Computed values

1. LiPt7 [Fm-3m], +1.6% uniaxial strain along [110]: GGA-PBE volume 15.2 Å³/atom [experimental value: unstrained LiPt7 (Fm-3m): volume = 14.41 Å³/atom (diffraction)]
2. SnSiGe2O8 [P-1, no. 2], (001) biaxial strain, ε = +1%: rigid-ion Morse (force field) volume 9.8 Å³/atom
3. Co3NiCu3Zn [P-6m2, no. 187], external pressure of 6 GPa: MACE-MPA-0 (machine-learned potential) volume 11.2 Å³/atom
4. zinc-blende beryllium telluride: SCAN volume 22.4 Å³/atom